Q: What does RPA@r²SCAN give for tetragonal YO2 in P4_2/mnm?
A: The energy of formation is -2.74 eV/atom.

Task: estimate the r2SCAN result for tetragonal InGa2BSb4 in P-4m2.
Answer: lattice constant a 4.226 Å, lattice constant c 12.29 Å, density 5.690 g/cm³ and mean distance to the nearest neighbour 2.573 Å

Task: estimate the r2SCAN result for cubic Ti2Ir6B in Fm-3m.
Answer: lattice constant a 7.915 Å, density 16.88 g/cm³ and mean distance to the nearest neighbour 2.216 Å

In experiments on unstrained KMnF3 (Pnma), the ordered moment is 4.8 μB (for Mn, 10 K, neutron powder diffraction).
Task: estimate the PBEsol+U result for KMnF3 in I4/mcm (-1.5% uniaxial strain along [001]) (remark: not the ground state).
Answer: largest spin moment on one atom 4.665 μB

Task: estimate the WC result for tetragonal CaSn2S3 in I4/mmm (remark: doubtful: the gap is so narrow that the bands may be inverted).
Answer: mean electron mass 0.08 m_e

Q: What does HSE06 give for tetragonal ZrTiNi2Ge4 in P4mm?
A: The calculated band gap is 0.00 eV.

Q: What does LAK give for TiIrGe in P-62m (remark: doubtful: it includes the strain energy of another functional's geometry)?
A: The energy relative to the Pnma structure is 13.37 meV/atom.

Task: estimate the PET-OMAD-S (machine-learned potential) result for tetragonal BaZnSb2 in P4/nmm ((001)-plane biaxial strain: +0.8%).
Answer: volume 29.3 Å³/atom

Q: What does r2SCAN give for monoclinic Sc3S4 in C2/m ((010)-plane biaxial strain: -0.75%)?
A: The volume is 20.0 Å³/atom.

Measurements on unstrained KAlO2 (Pbca) find a volume of 14.35 Å³/atom (diffraction).
Task: estimate the MACE-MPA-0+D3(BJ) (machine-learned potential) result for orthorhombic KAlO2 (potassium aluminate) in Pbca ((001)-plane biaxial strain: -0.8%).
Answer: volume 14.3 Å³/atom

Q: What does revPBE0 give for monoclinic Cs2Cu2ZrTe4 in P2 (ordering with C222 symmetry, 100% of pairs unlike)?
A: The calculated band gap is 2.70 eV.

Task: estimate the PBEsol+DMFT result for monoclinic FeMnO3 in P2_1/m (pressure: 12 GPa).
Answer: largest lasting moment of a d shell in the paramagnet 3.763 μB and largest instantaneous moment of a d shell 3.795 μB

Q: What does LDA give for YCrRh6 in P4/mmm?
A: The energy of formation is -0.28 eV/atom.

Q: What does LDA give for tetragonal CO2 (carbon dioxide) in P4_2/mnm (remark: doubtful)?
A: The hole mass (harmonic mean over directions) is 1.971 m_e.

Q: What does HSE06 give for trigonal CaYLi2In2 in P-3m1?
A: The density of states within about 0.2 eV of the Fermi level is 0.482 states/eV per atom.

Task: estimate the r2SCAN result for monoclinic Ag4IrCu3 in C2/m.
Answer: mean distance from the Ir site to its 12 nearest neighbours 2.760 Å